[PBE0] tetragonal FeHfLiO4 in I-4m2, no. 119: maximum local spin moment = 4.157 μB
[DFT (PBE)] cubic FeGeO6PbTa in F-43m, no. 216: maximum local spin moment = 4.003 μB
[r2SCAN+rVV10] As2FeAlO6 in Pmm2: maximum local spin moment = 3.989 μB
[PW91] ZnCr2S4 in Fd-3m, on the lattice of CdCr2S4: maximum local spin moment = 3.002 μB
[r2SCAN meta-GGA] orthorhombic F3FeNa in Cmcm, no. 63, antiferromagnetic order between adjacent (010) planes: maximum local spin moment = 3.479 μB [experimental value: F3FeNa (Pnma): ordered moment = 4.246 μB (for Fe, 2 K, neutron powder diffraction)]
[DFT (PBEsol)] V2GeO4F2 in Pnma, -2% biaxial strain in the (100) plane: maximum local spin moment = 1.451 μB, energy difference ΔE with respect to the unstrained lattice = 4.411 meV per atom, average in-plane stress (tensile positive) = -3.315 GPa
[PBEsol+U] rhombohedral MnSe in R-3m, no. 166, ε_biax = +2% in the (0001) plane, all other strains zero: maximum local spin moment = 4.512 μB
[r2SCAN meta-GGA] monoclinic Cr3O8SbZn2 in C2/m, no. 12: maximum local spin moment = 2.860 μB
[mBJ] MnO2 in P42nm, +1% uniaxial strain along [110], other dimensions held: maximum local spin moment = 2.521 μB [experimental value: unstrained MnO2 (rutile, P42/mnm): ordered moment = 2.34 μB (for Mn, neutron scattering)]
[PBE+U] orthorhombic CoEuGa4 in Cmcm, no. 63: maximum local spin moment = 6.680 μB
[DFT (PBEsol)] SbFeSe3 in R3, +0.8% uniaxial strain along [11-20]: maximum local spin moment = 2.674 μB, energy difference ΔE with respect to the unstrained lattice = 0.186 meV per atom, uniaxial stress (tension positive) = 0.367 GPa
[r2SCAN meta-GGA] orthorhombic AlNiO5Sr2 in Ima2, no. 46: maximum local spin moment = 1.250 μB